DFT results

## CaPtIn2 [Cmcm], (130) surface
r²SCAN results
surface energy: 0.9 J/m²

## Mg2ZrSn [Fm-3m]
r²SCAN results
density: 4.89 g/cm³
energy above competing phases: 499 meV/atom
cohesive energy: 2.91 eV/atom
states at Fermi level: 0.92 per eV per atom

## calcio-olivine (Ca₂SiO₄)
PBE0 results
calculated band gap: 6.7 eV

## CrSi2-type NbGe₂
linear response in PBEsol results
electron-phonon coupling λ: 0.60
lab value: electron–phonon coupling constant 0.51 (single crystal, by McMillan's formula, inverted McMillan equation)

## Zr2GeTe [P63/mmc]
r²SCAN results
shear modulus: 57 GPa
Young's modulus: 145 GPa

## Mg₄TeS₃ [R3m, rhombohedral]
DD-r²SCANH with spin-orbit coupling results
calculated band gap: 2.7 eV

## (101) In₂Pt₂Sc surface [Pmmn, orthorhombic]
r²SCAN+rVV10 results
surface energy: 1.3 J/m²

## In2Te3 [Cc], (021) surface
r²SCAN+rVV10 results
surface energy: 0.5 J/m²

## Ga₄Cu₄Hf₃ [Immm, orthorhombic]
r²SCAN results
formation energy: -0.4 eV per atom

## GdK₃I₆ [P2₁/c, monoclinic]
r²SCAN+rVV10 results
remark: the magnetic order is undecided
magnetic moment: 0.7 μB per atom

## Th5Pd2 [C2/c]
phonons alone in r²SCAN, at 300 K results
mean free path of electrons at 300 K in r2SCAN: 1.5 nm

## Sc2AgHg [Fm-3m]
r²SCAN+rVV10 results
magnetic moment: 0.0 μB per atom